Calculated properties

We ran PET-OMat-S (machine-learned potential) on La₂Ir₂Ag in Immm and found that its E_form is -0.57 eV atom⁻¹.
When Y₃Mg₂In in P4/mmm is calculated with optB88-vdW, the D(E) averaged from about 0.2 eV below to about 0.2 eV above E_F is 1.068 states/eV per atom.
We ran r2SCAN meta-GGA on LaCoPt2Al2 in Cccm and found that its volume per atom is 17.2 Å3/atom.
When Sc₂Pb in P6₃/mmc (on the lattice of Sc2Sn) is calculated with DFT (PBEsol) (remark: without LO-TO splitting), the highest Γ-point phonon frequency is 236 cm-1.
When CrSi2-type tantalum digermanide is calculated with vdW-DF-C09, the volume per atom is 16.1 Å3/atom. Measurements on TaGe2 (P6222) find a volume of 15.79 Å³/atom (diffraction).
When LuMgNO in P4/mmm (+2% biaxial strain in the (110) plane) is calculated with r2SCAN50, the theoretical electronic band gap is 5.04 eV.
When ordered SrSe₀.₈Te₀.₂ in Immm is calculated with BEEF-vdW, the volume per atom is 33.3 Å3/atom.
We ran PET-OMat-S (machine-learned potential) on In2Ga3As3P2 in R3m and found that its Voigt–Reuss–Hill shear modulus is 33.69 GPa, its VRH-averaged elastic modulus E is 84.65 GPa, its elastic stiffness c11 is 106.0 GPa, its elastic stiffness c12 is 35.40 GPa, its elastic stiffness c13 is 29.03 GPa and its elastic stiffness c33 is 122.5 GPa.
When ordered In₀.₂₅Ga₀.₇₅P in P3m1 (-2.4% biaxial strain in the (10-10) plane) is calculated with HSE06 hybrid DFT, the theoretical minimum direct band gap is 1.422 eV, the strain energy per atom is 14.29 meV/atom and the mean biaxial stress (tension positive) is -4.512 GPa.
We ran MACE-MPA-0+D3(BJ) (machine-learned potential) on CsLiSnBr₄Cl₂ in C2 and found that its E_form is -1.49 eV atom⁻¹.
We ran r2SCAN meta-GGA on ordered In₀.₄Al₀.₆As₀.₄Sb₀.₆ in Imm2 (on the lattice of In2Ga3As2Sb3) and found that its average distance from each atom to its closest neighbor is 2.614 Å and its ⟨d_NN⟩ (Al site, 4-fold coordination) is 2.611 Å.
When CrIr₃ in Pm3̄m is calculated with vdW-DF (remark: without LO-TO splitting), the highest Γ-point phonon frequency is 172 cm-1.
When SrB2PtO6 in R-3 (+2% biaxial strain in the (11-20) plane) is calculated with HSE06 hybrid DFT, the theoretical electronic band gap is 3.93 eV.
When Cu₄Sb in I4/m is calculated with HSE12, the volume per atom is 14.2 Å3/atom.
We ran HSE06 hybrid DFT on La₆IrO₁₂ in R3̄ (+0.8% uniaxial strain along [0001]) (remark: without LO-TO splitting) and found that its highest Γ-point phonon frequency is 699 cm-1.
When CaNbNO₂ in I4cm is calculated with HISS, the average electron effective mass is 0.65 m_e.
When MgZnHfO₄ in Cm is calculated with DD-RSH-CAM, the theoretical electronic band gap is 6.68 eV.
We ran r2SCAN meta-GGA on MgAl₅ in P6̄m2 and found that its D(E) averaged from about 0.2 eV below to about 0.2 eV above E_F is 0.388 states/eV per atom, its polarization-averaged intraband plasma energy is 9.457 eV, its ħω_p,ab is 9.575 eV, its Drude plasma frequency for light polarized along c is 9.217 eV, its ⟨ρλ⟩ (orientational average) is 7.340 10⁻¹⁶ Ω m² and its product of resistivity and electron mean free path in the ab plane is 6.923 10⁻¹⁶ Ω m².
We ran HSE06 hybrid DFT on ordered Al₀.₅In₀.₅GaNAs in Pm (+1.5% biaxial strain in the (001) plane) and found that its volume per atom is 17.6 Å3/atom.
We ran OFR2 on AgAlSe₂ (silver aluminium selenide) in P3m1 and found that its volume per atom is 21.0 Å3/atom. Measurements on AgAlSe2 (I-42d) find a volume of 23.83 Å³/atom (diffraction).
When ordered Si₀.₅Ge₀.₅ in P3m1 (+1.5% biaxial strain in the (0001) plane) is calculated with Tersoff (force field), the strain energy per atom is 5.855 meV/atom and the mean biaxial stress (tension positive) is 2.875 GPa.
When TeCl₃ in Cm (at 4 GPa) is calculated with r2SCAN+D3(BJ), the volume per atom is 24.8 Å3/atom.
We ran r2SCAN+rVV10 on WF₃ (tungsten trifluoride) in C2/m and found that its minimum first-shell distance around W is 2.052 Å and its longest W–neighbour distance in the first coordination sphere is 2.055 Å.
When Hf8In in I4/mmm is calculated with HSE06 hybrid DFT, the theoretical electronic band gap is 0.00 eV.
We ran DFT-LDA on NbCoSi in F-43m (on the lattice of VCoSi) and found that its net spin moment is 0.00 μB per atom.
When Ba₂Au₂Sn in Immm (-1.5% biaxial strain in the (100) plane) is calculated with LDA (VWN), the D(E) averaged from about 0.2 eV below to about 0.2 eV above E_F is 0.375 states/eV per atom.
When ZrVNbN₃ in P3m1 (on the lattice of ZrTiNbN3) is calculated with HSE12s (remark: doubtful: the cell isn't fully relaxed), the theoretical electronic band gap is 0.00 eV.
When Cs₂Pt (cesium platinide) in Fm3̄m is calculated with r2SCAN meta-GGA, the softest optical mode frequency at q = 0 (negative if unstable) is 54.48 cm-1, the directionally averaged lattice thermal conductivity κ_L at 300 K is 0.879 W/(m K) and the isotropic average of the lattice thermal conductivity tensor at 300 K in the absence of isotopic disorder is 0.879 W/(m K).
When ordered Ba₀.₅Ca₀.₅Eu₂ in P4/mmm is calculated with r2SCAN meta-GGA, the D(E) averaged from about 0.2 eV below to about 0.2 eV above E_F is 1.471 states/eV per atom, the spin polarization ratio near the Fermi energy is 53.51 % and the highest spin magnetic moment among all atomic sites is 7.587 μB.
We ran DFT (PBEsol) on NbAlN₂ in I4₁/amd and found that its softest optical mode frequency at q = 0 (negative if unstable) is 199.5 cm-1.
When LiInO₂ (lithium indium oxide) in P3m1 is calculated with DFT-LDA (remark: doubtful: it includes the strain energy of another functional's geometry), the E_form is -1.99 eV atom⁻¹.
When SrLiCu2 in R-3m is calculated with DFT (PBEsol), the elastic stiffness c33 is 71.88 GPa, the elastic stiffness c44 is 14.89 GPa, the polarization-averaged intraband plasma energy is 4.582 eV, the ħω_p,ab is 4.963 eV, the Drude plasma frequency for light polarized along c is 3.705 eV and the ⟨ρλ⟩ (orientational average) is 16.76 10⁻¹⁶ Ω m².